First-principles data

| Compound | Space group | Case | Functional | Remark | Result | observed |
|---|---|---|---|---|---|---|
| IrPtAgAl | No. 99 | - | WC | - | theoretical band gap 0.00 eV | - |
| Ta₂CSi | No. 166 | - | SCAN | doubtful: it includes the strain energy of another functional's geometry | enthalpy of formation -0.33 eV per atom | - |
| VTaC₂ | No. 174 | -2.4% biaxial strain in the (11-20) plane | GGA-PBE | - | lattice parameter c 5.742 Å; calculated density 9.742 g/cc; ⟨d_NN⟩ 2.051 Å; minimum distance from Ta to its nearest neighbors 2.108 Å; d_max from Ta to its first coordination shell 2.224 Å; lattice strain Δd/d_0 of the (112̄0) planes 4.027 % | - |
| Ga₆PNAs₃Sb | No. 8 | - | GGA-PBE | - | cell volume per atom 21.8 Å3/atom | - |
| In₅AlP₆ | No. 6 | -1% biaxial strain in the (001) plane | GGA-PBE | - | d_max from In to its first coordination shell 2.600 Å; lattice strain Δd/d_0 of the (001) planes 0.554 % | - |
| Zn₂SSe | No. 115 | +2.4% biaxial strain in the (110) plane | GGA-PBEsol | - | theoretical smallest direct gap 1.179 eV | - |
| LuTiO₂S | No. 123 | - | GGA-PBE | - | calculated density 6.630 g/cc; ⟨d_NN⟩ 2.184 Å; a-axis lattice constant 3.851 Å; lattice parameter c 4.846 Å; Lu-site bond length averaged over the 12 nearest neighbours 2.971 Å | - |
| Fe₂Cd₃Ge | No. 227 | - | GGA-PBE | - | a-axis lattice constant 11.84 Å | - |
| SiGeO₄ | No. 109 | +2% uniaxial strain along [001], other dimensions held | GGA-PBEsol | - | ⟨d_NN⟩ 1.807 Å; minimum distance from Ge to its nearest neighbors 1.883 Å; d_max from Ge to its first coordination shell 1.902 Å | - |
| MoReS₃Se | No. 156 | -1.5% uniaxial strain along [1-100] | PBE+D3(BJ) | - | near-Fermi-level density of states (DOS, window half-width ≈ 0.2 eV) 0.383 states/eV per atom; strain energy per atom 2.245 meV/atom; tension-positive uniaxial stress -2.819 GPa | - |
| Y₂AlN₃ | No. 164 | at 8 GPa | PW91 | - | electron band mass 0.26 m0 | - |
| FePtPd₂ | No. 225 | at 6 GPa | EAM (force field) | - | cell volume per atom 13.3 Å3/atom | - |
| Cs₂RbCl₃ | No. 139 | - | SevenNet-l3i5 (machine-learned potential) | - | enthalpy of formation -1.99 eV per atom | - |
| MoSSe | No. 187 | - | rVV10 | - | enthalpy of formation -0.77 eV per atom | - |
| W3Ag | Cmmm | - | GGA-PBEsol | - | d_max from W to its first coordination shell 3.218 Å | - |
| TiTaC₂ | No. 10 | +0.75% uniaxial strain along [001] | TPSS | - | theoretical band gap 0.00 eV | - |
| TaNb₂WO₈ | No. 35 | - | PET-OMAD-S (machine-learned potential) | - | bulk modulus B_0 250 GPa | - |
| Ca4BiSbO | I4mm | - | HSE06@PBE | - | theoretical smallest direct gap 1.966 eV | - |
| La₂YScO₆ | No. 156 | - | GGA-PBEsol | doubtful | electron band mass 1.57 m0 | - |
| Sr₃Fe₂Al₇ | No. 166 | - | GGA-PBE | - | largest local spin magnetic moment μ_spin 2.140 μB | - |
| In₄GaAlSb₆ | No. 156 | - | PET-MAD-S 1.6 (machine-learned potential) | - | bulk modulus B_0 45 GPa | - |
| Ge₃N₂O₃ | No. 36 | - | WC | - | cell volume per atom 11.2 Å3/atom | - |
| TiSi₃O₈ | No. 115 | on the lattice of GeSi3O8 | GGA-PBEsol | - | orientationally averaged effective hole mass (harmonic average) 1.552 m0 | - |
| half-Heusler TiCoAs | F-43m | +4.5% shear strain between [001] and [110] | GGA-PBEsol | - | strain energy per atom 9.010 meV/atom; shearing stress 4.519 GPa | - |
| Al₂B₂N₃P | No. 25 | - | rSCAN | - | near-Fermi-level density of states (DOS, window half-width ≈ 0.2 eV) 0.153 states/eV per atom | - |
| orthorhombic platinum monogermanide | - | +1.5% biaxial strain in the (001) plane | LDA | - | d_max from Pt to its first coordination shell 2.975 Å; lattice strain Δd/d_0 of the (001) planes -1.656 % | - |
| AuAg₂Sb | No. 156 | - | GGA-PBE | - | calculated density 10.90 g/cc; ⟨d_NN⟩ 2.935 Å; a-axis lattice constant 3.134 Å; lattice parameter c 9.575 Å; Sb-site bond length averaged over the 12 nearest neighbours 3.127 Å | - |
| NbPt3S6Se2 | P2/m | - | GGA-PBE | doubtful | near-Fermi-level density of states (DOS, window half-width ≈ 0.4 eV) 0.357 states/eV per atom | - |
| GeZrO4 | P21/c | - | GGA-PBEsol | - | electron band mass 0.49 m0 | - |
| Ag₂In₄Sn | No. 107 | +2.4% biaxial strain in the (100) plane, other dimensions held | SevenNet-0 (machine-learned potential) | - | strain energy per atom 6.917 meV/atom; ⟨σ_∥⟩ (tension positive) 1.787 GPa | - |
| dhcp aluminium | - | - | r²SCAN | - | cell volume per atom 15.9 Å3/atom | Al (Fm-3m): volume 16.41 Å³/atom (diffraction) |
| Mn3Sb | Pm-3m | - | GGA-PBEsol | - | G_H 105.2 GPa; Young's modulus (Voigt–Reuss–Hill average) 267.9 GPa; C11 291.4 GPa; C12 149.3 GPa; C44 136.9 GPa; largest local spin magnetic moment μ_spin 1.976 μB | - |